DFT results

crystal & space group & case & functional & remark & result & observed \\
\hline
trigonal BaCdAu$_{2}$As$_{2}$ & P$\bar{3}$m1, No. 164 & - & r²SCAN & - & average volume per atom 23.4 Å3/atom & - \\
LiNbIrAl & P4222 & - & optPBE-vdW & - & density of states within about 0.4 eV of the Fermi energy 0.531 states/eV per atom; relative energy vs. F$\bar{4}$3m ordering 350.3 meV/atom & - \\
La4Sc4Ge4CN & Cmmm & +0.8% uniaxial strain along [100] & SG4 & - & computed E$_{gap}$ 0.00 eV & - \\
monoclinic SrWO$_{4}$ & P2/c, No. 13 & +1.5% uniaxial strain along [001] & HSE & - & computed E$_{gap}$ 4.65 eV & - \\
monoclinic Hf$_{2}$TiTe$_{6}$ & C2/m, No. 12 & - & rev-vdW-DF2 & - & density of states within about 0.2 eV of the Fermi energy 0.351 states/eV per atom & - \\
triclinic Nb$_{2}$O$_{5}$ & P$\bar{1}$, No. 2 & at 16 GPa & AK13 & doubtful & average electron effective mass 1.45 m_0 & Nb2O5 (phase not stated) at ambient pressure: electron mass 3 m_e (density-of-states) \\
V2FePd5 & P-4m2 & on the lattice of V2FeCu5 & GGA-PBEsol & doubtful: the average over energy may be far from the value at the Fermi level itself, and can even change the other way & density of states within about 0.2 eV of the Fermi energy 0.755 states/eV per atom & - \\
tetragonal Ti$_{2}$VPtN & P4/mmm, No. 123 & -1.5% biaxial strain in the (110) plane & rVV10 & - & average volume per atom 13.2 Å3/atom & - \\
Ti4AlN3 & P63/mmc & -1.2% biaxial strain in the (0001) plane & GGA-PBEsol & - & average volume per atom 10.9 Å3/atom & unstrained Ti4AlN3 (P63/mmc): volume 11.33 Å³/atom (diffraction) \\
orthorhombic ZnSiP$_{2}$ & Pna2$_{1}$, No. 33 & - & GGA-PBEsol & - & photon energy at which the absorption coefficient reaches 10 μm⁻¹ 2.575 eV; reflectance R at λ = 589 nm 36.27 %; refractive index at 589 nm 4.027; 589 nm extinction coefficient 0.062; refractive index at 193 nm 1.430; 193 nm extinction coefficient 2.762 & ZnSiP2 (I-42d): refractive index 3.31 (at 600 nm, in the basal plane, 300 K) \\
orthorhombic VO$_{2}$ & Cmcm, No. 63 & - & PBEsol+DMFT & - & computed E$_{gap}$ 0.71 eV & VO2 (monoclinic M1, P21/c): band gap 0.7 eV (approximate, insulating phase below 68 C) \\
rhombohedral NdMgPO & R$\bar{3}$m, No. 166 & +1.6% biaxial strain in the (11-20) plane & GGA-PBEsol & - & net magnetic moment μ 0.75 μB/atom & - \\